DFT results

PtPdSi2 (space group Pmn21), neutral Si antisite on the Pd site (Si_{Pd}), calculated in a cell of 32 atoms | LDA | density of states within about 0.4 eV of the Fermi energy: 0.296 states/eV per atom
TaNbW2O8 (space group Cmm2) | GGA-PBE | density of states within about 0.4 eV of the Fermi energy: 0.365 states/eV per atom
Si8Ge7C (space group Pm) | r²SCAN | density of states within about 0.4 eV of the Fermi energy: 0.063 states/eV per atom
RhPt (space group R-3m), neutral Pt vacancy (V_{Pt}), calculated in a cell of 32 atoms | r²SCAN | density of states within about 0.4 eV of the Fermi energy: 1.475 states/eV per atom
ZrTi2N3 (space group I4/mmm) | SCAN | density of states within about 0.4 eV of the Fermi energy: 0.387 states/eV per atom
Ta3W4Mo (space group Pmm2) | r²SCAN | density of states within about 0.4 eV of the Fermi energy: 0.720 states/eV per atom
Hf2CuAl3 (space group Cm), neutral Al vacancy (V_{Al}) (next to 2 Al and 1 Cu), calculated in a cell of 36 atoms | GGA-PBE | density of states within about 0.4 eV of the Fermi energy: 0.443 states/eV per atom
MgZn2As2P4 (space group P-42m) | GGA-PBE | density of states within about 0.4 eV of the Fermi energy: 0.249 states/eV per atom
NbMoCN (space group R3m) | RPBE+U | density of states within about 0.4 eV of the Fermi energy: 0.422 states/eV per atom
VTaC2 (space group P4/mmm) | r2SCAN+D3(BJ)-ATM | density of states within about 0.4 eV of the Fermi energy: 0.491 states/eV per atom
AgAl (space group P3m1) | PW91+SOC | density of states within about 0.4 eV of the Fermi energy: 0.312 states/eV per atom
LaRh3B2 (space group P6/mmm), neutral B vacancy (V_{B}), calculated in a cell of 36 atoms | GGA-PBEsol | density of states within about 0.4 eV of the Fermi energy: 0.461 states/eV per atom
Ba-I | GGA-PBE | density of states within about 0.4 eV of the Fermi energy: 1.488 states/eV per atom | Hill-averaged shear modulus G_H: 5.79 GPa | VRH-averaged elastic modulus E: 14.23 GPa | C11: 11.92 GPa | C12: 7.21 GPa | C44: 10.40 GPa; vs experimental value: shear modulus = 4.9 GPa (bcc), Young's modulus = 12.7 GPa (bcc), C11 = 12.6 GPa (single crystal), C12 = 8 GPa (single crystal), C44 = 9.5 GPa (300 K, inelastic neutron scattering)
Ni4GeSi3 (space group Pm), As-for-Si substitution (As_{Si}) (site 1 of 3), 1-in-12 replacement | r²SCAN | density of states within about 0.4 eV of the Fermi energy: 0.306 states/eV per atom
CuCr2S4 (space group I41/amd), neutral Cu vacancy (V_{Cu}), calculated in a cell of 28 atoms | r²SCAN | density of states within about 0.4 eV of the Fermi energy: 0.365 states/eV per atom | spin polarization near the Fermi level: 68.78 % | total spin magnetic moment of the cell: 19.44 Bohr magnetons | largest atomic spin magnetic moment: 2.569 Bohr magnetons
ZrNb3C4 (space group R-3m) | GGA-PBE | density of states within about 0.4 eV of the Fermi energy: 0.335 states/eV per atom
VReB4 (space group P-6m2) | GGA-PBEsol | density of states within about 0.4 eV of the Fermi energy: 0.296 states/eV per atom
hcp Al (space group P63/mmc) | GGA-PBE | density of states within about 0.4 eV of the Fermi energy: 0.410 states/eV per atom
HfTiSn2S5Se3 (space group Pm) | rev-vdW-DF2 | density of states within about 0.4 eV of the Fermi energy: 0.257 states/eV per atom | ΔH_mix relative to Ti2Sn2S5Se3 (Pm) and Hf2Sn2S5Se3 (Pm): -3.174 meV/atom
Hf2TiC3 (space group P-3m1), neutral C interstitial (C_{i}), calculated in a cell of 24 atoms | GGA-PBEsol | density of states within about 0.4 eV of the Fermi energy: 0.195 states/eV per atom
rock salt InP | r2SCAN+rVV10 (remark: doubtful) | density of states within about 0.4 eV of the Fermi energy: 0.441 states/eV per atom
Al2Cu (space group P-3m1), Ag substituting for Cu, under +2% of biaxial strain in the (0001) plane ({111} on the underlying cubic axes), 1 in 9 | GGA-PBE | density of states within about 0.4 eV of the Fermi energy: 0.295 states/eV per atom
TaWS2Se2 (space group P3m1) | r²SCAN | density of states within about 0.4 eV of the Fermi energy: 0.335 states/eV per atom
SnPt2Se6 (space group P-3m1), Sb-for-Se substitution (Sb_{Se}) (site 2 of 3), x_Sb = 4.17% | optB88-vdW | density of states within about 0.4 eV of the Fermi energy: 0.222 states/eV per atom
Ir3Ru (space group Imm2) | GGA-PBE | density of states within about 0.4 eV of the Fermi energy: 1.045 states/eV per atom
Cu | WC | density of states within about 0.4 eV of the Fermi energy: 0.319 states/eV per atom | direction-averaged Drude plasma frequency: 9.061 eV | bulk resistivity × MFP, directional mean: 6.553 10⁻¹⁶ Ω m²; vs experimental value: plasma energy = 8.8 eV (by fitting optical data)
cubic Laves phase YIr2 | GGA-PBEsol (remark: doubtful: the average over energy may be far from the value at the Fermi level itself, and can even change the other way) | density of states within about 0.4 eV of the Fermi energy: 0.729 states/eV per atom
LaAuAl3 (space group I4mm), neutral Au vacancy (V_{Au}), calculated in a cell of 25 atoms | GGA-PBE | density of states within about 0.4 eV of the Fermi energy: 0.349 states/eV per atom
RbKBa6 (space group P-6m2), neutral Ba vacancy (V_{Ba}) (site 2 of 2), calculated in a cell of 24 atoms | r²SCAN | density of states within about 0.4 eV of the Fermi energy: 1.581 states/eV per atom
Ti5Nb2C3N4 (space group R3m) | GGA-PBE | density of states within about 0.4 eV of the Fermi energy: 0.350 states/eV per atom
NbWSe4 (space group P-6m2), neutral Nb vacancy (V_{Nb}), calculated in a cell of 54 atoms | optB88-vdW | density of states within about 0.4 eV of the Fermi energy: 0.340 states/eV per atom
TiVS2Se2 (space group P3m1) | r²SCAN | density of states within about 0.4 eV of the Fermi energy: 0.228 states/eV per atom | spin polarization near the Fermi level: 2.36 % | largest atomic spin magnetic moment: 1.057 Bohr magnetons